At the HSE06+D3(BJ) level, a two-dimensional structure of SnGeSSe3 [Cm, #8] (2 layers thick) shows a calculated band gap of 0.9 eV. At the mBEEF level, the VMo2CrN4(11-20) surface [P-6m2, #187] (5.5 Å slab) shows a work function of 4.1 eV. At the MGGAC level, the La2Ir(10-10) surface [P-3m1, #164] (14.6 Å slab) shows a density of states within about 0.2 eV of the Fermi level of 1.000 states/eV per atom. According to HSE06, Lu substituting for In in CuInTe2 [I-42d] (1 in 8) has a calculated widest gap near the Fermi level of 1.186 eV and a calculated gap between filled and empty levels of 1.186 eV. Experimentally, undoped CuInTe2 (I-42d) has a band gap of 0.95 eV. According to HSE06, Li2Ta3N5 [C2/m, #12] has a density of states within about 0.4 eV of the Fermi level of 0.136 states/eV per atom. According to HSE06, Ga on the Hg site (Ga(Hg)) (site 1 of 2) in MgCd3Hg2Te6 [P1, #1] (on 1 of 4 sublattice sites) (remark: doubtful: it includes the strain energy of another functional's geometry) has a substitution energy of 0.5 eV. According to LDA, a neutral Ti-on-Co antisite in Ti2CoAl2 [I4mm] (25-atom cell, from the pure elements) (remark: doubtful: it includes the strain energy of another functional's geometry) has a defect formation energy of 1.4 eV. At the HSE06 level, the neutral Cs self-interstitial (Cs(i)) in CsYCdBr6 [P312, #149] (27 atoms/cell) shows a calculated widest gap near the Fermi level of 3.237 eV, a calculated gap between filled and empty levels of 0.954 eV, a net spin moment of the cell of 1 μB and a largest spin moment on one atom of 0.359 μB. According to LDA, CdHg2Mg2S4Se [Imm2, #44] (remark: doubtful: it includes the strain energy of another functional's geometry) has an energy of mixing from Cd3Mg2S4Se and Hg3Mg2S4Se in the Imm2 structure of 5.452 meV/atom. According to PBEsol, Hf3Ag2 [I4/mmm, #139] has a density of states within about 0.4 eV of the Fermi level of 0.845 states/eV per atom. According to HSE06, NaSr4Ta3O12 [Im-3m, #229] has a volume of 13 Å³ per atom. According to r²SCAN, the (10-11) surface of GeSb2Se2Te2 [R-3m] (7.1 Å film) has a mean distance to the nearest neighbour of 2.632 Å, a distance between the film's outermost nuclei of 6.978 Å and a shortest distance between two atoms of 2.457 Å. At the PBEsol level, neutral antisite Au on the Sb sublattice (Au(Sb)) (site 3 of 3) in Au5Sb3 [Pmm2, #25] (32 atoms/cell) (remark: doubtful) shows a density of states within about 0.4 eV of the Fermi level of 0.352 states/eV per atom. At the HSE06 level, the MgGa2Te4(101) surface [I-42m, #121] (16.1 Å slab) shows a calculated smallest direct gap of 1.781 eV. According to rVV10, Ba2SI2 [C2/m, #12] has a hole mass (harmonic mean over directions) of 0.668 m_e. At the r²SCAN level, the Hf2WIrO8(100) surface [Cmm2, #35] (10.2 Å slab) shows a density of states within about 0.2 eV of the Fermi level of 0.392 states/eV per atom. According to PBEsol, Bi on the Ge site (Bi(Ge)) in Mg3CuAl3Ge2 [P31m, #157] (on 1 of 6 sublattice sites) has a density of states within about 0.4 eV of the Fermi level of 0.291 states/eV per atom. According to r²SCAN, the Sb2OS2(110) surface [Cmc2_1, #36] (14.8 Å slab) (remark: doubtful: it includes the strain energy of another functional's geometry) has a surface energy of 0.0 J/m². At the HSEsol level, the (010) surface of Ir6Zn5Ge [Cmmm] (19.1 Å film) shows a density of states within about 0.2 eV of the Fermi level of 0.244 states/eV per atom. At the PBEsol level, the Zr2InAl(100) surface [I4/mmm, #139] (6.5 Å slab) shows a density of states within about 0.2 eV of the Fermi level of 1.042 states/eV per atom. According to MS-PBEl, the (101) surface of PtSi [I4/mcm] (8.0 Å film) (remark: doubtful: it includes the strain energy of another functional's geometry) has a surface energy of 1.5 J/m². According to r²SCAN, Pt on the Li site (Pt(Li)) in LiNb3O8 [Cmcm, #63] (on 1 of 4 sublattice sites) has a substitution energy of 5.2 eV. At the HSE06+D3 level, a two-dimensional structure of Li2SeI6 [R-3, #148] (1 ML) shows a calculated band gap of 2.7 eV. According to v2-sregTM, neutral antisite Sn on the Ru sublattice (Sn(Ru)) in Ti3Ru2Sn3 [P-62m, #189] (24 atoms/cell) has a density of states within about 0.4 eV of the Fermi level of 0.650 states/eV per atom. According to r²SCAN, a neutral H interstitial in Ba2PdAg3Sb4 [P-4m2] (30-atom cell) has a largest shift of a host atom of 0.215 Å. According to r²SCAN, a film with its surfaces parallel to the (100) planes of BaPtGa3 (roughly 11 Å in thickness, outermost Ga sites occupied by Ge) has a density of states within about 0.2 eV of the Fermi level of 0.537 states/eV per atom. According to PBEsol, Ba2ThCu2Se5 [C2/m] has a bulk modulus of 48 GPa. At the PET-OMat-S (machine-learned potential) level, PdNi2Au3Sn6 [P-3m1] shows a volume of 21 Å³ per atom. At the PBEsol level, FeGe5N6O3 [P1] (far pair) (remark: doubtful) shows a calculated widest gap near the Fermi level of 0.362 eV. According to GFN1-xTB (tight binding), Nb6CS7 [P1, #1] (intermediate defect pair) has a calculated gap between filled and empty levels of 0.000 eV. At the r2SCAN+SOC level, Sc2PSb [C2/m, #12] shows a density of states within about 0.4 eV of the Fermi level of 0.215 states/eV per atom. According to HSE06, a two-dimensional structure of SnPS3 has a calculated widest gap near the Fermi level of 2.302 eV and a calculated gap between filled and empty levels of 2.302 eV.